First-principles data

[DFT (PBEsol)] Cd5SSe4 in I-4 (remark: without LO-TO splitting): ω_max(Γ) = 265 cm-1
[PET-MAD-S 1.6 (machine-learned potential)] PdRhAs in No. 129: softest optical mode frequency at q = 0 (negative if unstable) = 50.52 cm-1
[DFT (LDA)] CaMg2P2 in P-3m1 (remark: doubtful: it includes the strain energy of another functional's geometry): E_form = -1.01 eV atom⁻¹
[DFT (LDA)] BiInTl3Ba4As3 in No. 8 (remark: doubtful: it includes the strain energy of another functional's geometry): E_form = -0.72 eV atom⁻¹
[HSE12] EuC2 in I4/mmm (remark: without LO-TO splitting): ω_max(Γ) = 1939 cm-1 [observed: EuC2 (C2/c): highest zone-centre phonon = 1837 cm⁻¹ (powder, Raman)]
[hybrid DFT (HSE06)] L12 Pd3Ti in No. 221, -0.75% biaxial strain in the (111) plane: softest optical mode frequency at q = 0 (negative if unstable) = 126.4 cm-1
[hybrid DFT (HSE06)] TiZr3S5Se3 in P3m1: average electron effective mass = 0.65 mₑ
[PET-OMAD-S (machine-learned potential)] In5P2As3 in Cm: E_form = -0.20 eV atom⁻¹
[PET-MAD-S 1.6 (machine-learned potential)] Ge7C in No. 38, +1.6% biaxial strain in the (001) plane (remark: without LO-TO splitting): ω_max(Γ) = 533 cm-1
[DFT (r2SCAN)] Ta2BiInO8 in No. 2, +1.6% biaxial strain in the (001) plane (remark: without LO-TO splitting): ω_max(Γ) = 875 cm-1
[MACE-MPA-0 (machine-learned potential)] MgLaAl2 in P4/mmm: polycrystalline shear modulus in the Voigt-Reuss-Hill approximation = 42.22 GPa, E_VRH = 100.7 GPa, elastic tensor component C11 = 104.2 GPa, elastic tensor component C12 = 17.29 GPa, elastic tensor component C13 = 37.24 GPa, elastic tensor component C33 = 101.4 GPa
[MACE-MPA-0 (machine-learned potential)] CuCo3Ca2 in No. 166: average volume per atom = 16.0 Å³ per atom
[DFT (r2SCAN)] Y2Sr3O6 in No. 139: theoretical density = 4.744 g/cc, average nearest-neighbor distance = 2.230 angstrom, a-axis lattice constant = 4.294 angstrom, unit-cell parameter c = 20.37 angstrom, average Y-site bond length (5 nearest neighbors) = 2.172 angstrom
[DFT (LDA)] Hf2GeN in No. 194, +2.4% biaxial strain in the (0001) plane: average volume per atom = 14.9 Å³ per atom
[PET-MAD-S 1.6 (machine-learned potential)] CsFrAt2 in No. 123, -0.8% biaxial strain in the (001) plane: strain energy = 0.401 meV atom⁻¹, mean in-plane stress σ∥ (positive = tensile) = -0.136 GPa
[MACE-MPA-0 (machine-learned potential)] stannite-type SnHgCu2S4, +0.75% biaxial strain in the (001) plane: strain energy = 0.429 meV atom⁻¹, mean in-plane stress σ∥ (positive = tensile) = 0.420 GPa
[hybrid DFT (HSE06)] HfTaNbAu in I4/mmm: calculated band gap Eg = 0.00 eV
[HSE06+D3] GaSbSe4 in P-42c, on the lattice of GaPSe4: softest optical mode frequency at q = 0 (negative if unstable) = 42.01 cm-1
[PET-OMAD-S (machine-learned potential)] InNaSi in No. 129 (remark: without LO-TO splitting): ω_max(Γ) = 273 cm-1
[DFT (PBEsol)] Mo3TaW2 in No. 35: intrinsic resistivity at 300 K = 5.8 μΩ·cm
[DFT (r2SCAN)] Zn3Mg2S4Se in No. 160: E_form = -1.22 eV atom⁻¹
[hybrid DFT (HSE06)] beta-molybdenum monoboride in No. 63, +1% biaxial strain in the (010) plane, other dimensions held (remark: without LO-TO splitting): ω_max(Γ) = 661 cm-1
[HSE06+BSE] hexagonal perovskite cesium magnesium trichloride: RI at 589 nm (incl. excitons) = 1.785
[DFT (r2SCAN)] SnGaAlMgAs4 in No. 82, at 2 GPa (remark: without LO-TO splitting): ω_max(Γ) = 347 cm-1
[DD-RSH-CAM] GaScMgS4 in No. 74, on the lattice of MgScInS4: calculated minimum vertical band gap = 1.722 eV
[GFN1-xTB (tight binding)] In4NP2As in No. 160: average volume per atom = 24.4 Å³ per atom
[hybrid DFT (HSE06)] CuBiIn4 in P4/mmm: mean density of states in a window of roughly ±0.4 eV centred on EF = 0.361 states/eV per atom, maximum phonon frequency at Γ (simulation cell) = 159.3 cm-1
[r²SCAN+rVV10] gallium germanium telluride in No. 12, +2.25% uniaxial strain along [100]: calculated band gap Eg = 0.26 eV
[DFT (LDA)] GaInAsSb in No. 156: average volume per atom = 27.8 Å³ per atom
[optB86b-vdW] Mo2W2GeSi7 in No. 99: mean density of states in a window of roughly ±0.4 eV centred on EF = 0.136 states/eV per atom
[hybrid DFT (HSE06)] Hg4MgS4Se in R3m: average electron effective mass = 0.08 mₑ
[DFT (PBEsol)] Ni2Y2Si in No. 71: mean density of states in a window of roughly ±0.2 eV centred on EF = 0.727 states/eV per atom, polycrystalline shear modulus in the Voigt-Reuss-Hill approximation = 43.26 GPa, E_VRH = 114.7 GPa, direction-averaged Drude plasma frequency = 3.837 eV, ρ × λ (directional average) = 12.78 10⁻¹⁶ Ω m², Poisson's ratio (Hill) = 0.326